First-principles data

formula  space group  system  method  remark  result  experimental value
KLiTe  P4/nmm  -  DFT-LDA  doubtful: it includes the strain energy of another functional's geometry  formation energy per atom -1.12 eV/atom  -
Bi₂Se₃  -  two-dimensional crystal  PBE+D3(BJ)  -  electron affinity 4.98 eV  -
cubic BaTiO₃  -  -  DFT (PBE)  -  CBM effective mass 0.58 m₀  BaTiO3 (P4mm): electron mass = 6.5 m_e
InGaTe₂  -  two-dimensional crystal, two monolayers stacked with a 180° twist, tellurium above indium  HSEsol  -  calculated energy gap 1.47 eV  -
Bi₂Te₃  -  two-dimensional crystal, bilayer, 0° twist, Te atop Bi  PBE+D3(BJ)  -  ionization potential (IP) 5.01 eV  -
Mn₆InGaC₂  Fm3̄m, cubic  1/1 superlattice  PET-OMat-S (machine-learned potential)  -  incompressibility 129 GPa  -
CaCl₂  -  two-dimensional crystal  PBE+D3(BJ)  -  ionization potential (IP) 8.22 eV  -
WTe₂  -  two-dimensional crystal, parallel-stacked bilayer, Te on top of Te  DFT (PBE)  -  ionization potential (IP) 4.66 eV  -
In4AlGaSb6  P3m1  1 + 1 superlattice  DFT (PBEsol)  doubtful: it includes the strain energy of another functional's geometry  formation energy per atom -0.07 eV/atom  -
Zr2S3Te  C2  -  DFT (PBEsol)  -  CBM effective mass 0.96 m₀  -
Hf3Ti  P4/mmm  -  rSCAN  doubtful: it includes the strain energy of another functional's geometry  formation energy per atom 0.10 eV/atom  -
Ti₂AlSb  Pmmm, orthorhombic  -  DFT (PBE)  -  formation energy per atom -0.30 eV/atom  -
Pt₂NiPdGe₄  Pm, monoclinic  1/1 superlattice  DFT (PBE)  -  formation energy per atom -0.43 eV/atom  -
TaNbCN  P3m1, trigonal  3/3 superlattice  DFT-LDA  -  calculated energy gap 0.00 eV  -
ZrCl₄  P2/c, monoclinic  -  HSE06@PBE  -  calculated energy gap 5.16 eV  -
Hf2S2TeSe  P3m1  1 + 1 superlattice  PBE+D3(BJ)  -  formation energy per atom -1.38 eV/atom  -
Ta₂NbN₃  P6̄2m, hexagonal  -  DFT (PBEsol)  -  formation energy per atom -1.37 eV/atom  -
Cd2ZnHgSe2Te2  Pm  1 + 1 superlattice  Stillinger-Weber (force field)  -  incompressibility 52 GPa  -
LiNbNCl  P6̄m2, hexagonal  -  r²SCAN+rVV10  doubtful  electronic DOS in a window of about ±0.4 eV centered on the Fermi energy 0.391 states/eV per atom  -
Sc4AlGaN6  Pmmm  1 + 1 superlattice  DFT (PBE)  doubtful  CBM effective mass 0.35 m₀  -
bcc Mo  -  -  SCAN  -  average volume per atom 15.5 A^3/atom  volume = 15.59 Å³/atom (diffraction)
Cu₂RhNiAl₄  Pmm2, orthorhombic  -  PET-OMat-S (machine-learned potential)  -  polycrystalline shear modulus in the Voigt-Reuss-Hill approximation 50.63 GPa; Young's modulus (Voigt–Reuss–Hill average) 135.7 GPa; highest phonon frequency at q = 0 for the cell used in the calculation 340.7 1/cm; Voigt-Reuss-Hill Poisson ratio ν_VRH 0.341; speed of sound (longitudinal, polycrystalline) 5.760 km s⁻¹; aggregate shear-wave velocity VS 2.832 km s⁻¹  -
GaAlSbAs  Cm, monoclinic  2/2 superlattice  PET-MAD-S 1.6 (machine-learned potential)  -  aggregate shear-wave velocity VS 2.698 km s⁻¹; elastic Debye temperature θD 301.5 K  -
NiPdGe₂  Pmn2₁, orthorhombic  2/2 superlattice  DFT (PBEsol)  -  formation energy per atom -0.38 eV/atom  -
SrZn2N2  P-3m1  -  DFT (PBE)  -  average volume per atom 13.8 A^3/atom  -
ZrTi₂VSi₄  Pmmm, orthorhombic  -  r²SCAN+rVV10  -  electronic DOS in a window of about ±0.4 eV centered on the Fermi energy 0.548 states/eV per atom  -
PtAu  Cmmm, orthorhombic  1/1 superlattice  DFT (PBEsol)  -  electronic DOS in a window of about ±0.4 eV centered on the Fermi energy 0.605 states/eV per atom  -
SiC  P6̄m2, hexagonal  -  LAK  -  CBM effective mass 0.41 m₀  SiC (phase not stated): electron mass = 0.6 m_e (mean value)
LiAgTa2O6  R32  1 + 1 superlattice  LDA (VWN)  -  calculated energy gap 1.92 eV  -
rock salt AlAs  Fm3̄m, cubic  -  DFT (PBE)  -  formation energy per atom -0.21 eV/atom  AlAs (zincblende, F-43m): formation enthalpy = -116.3 kJ/mol (300 K)
Pt₂BiSn  P6̄m2, hexagonal  -  PET-OMAD-S (machine-learned potential)  -  polycrystalline shear modulus in the Voigt-Reuss-Hill approximation 37.38 GPa; Young's modulus (Voigt–Reuss–Hill average) 101.7 GPa; C11 159.8 GPa; C12 102.8 GPa; C13 85.67 GPa; C33 230.1 GPa  -
Mg₃Sb₂  P3̄m1, trigonal  -  HSE06@PBE  -  calculated energy gap 0.65 eV  band gap = 0.82 eV (hexagonal)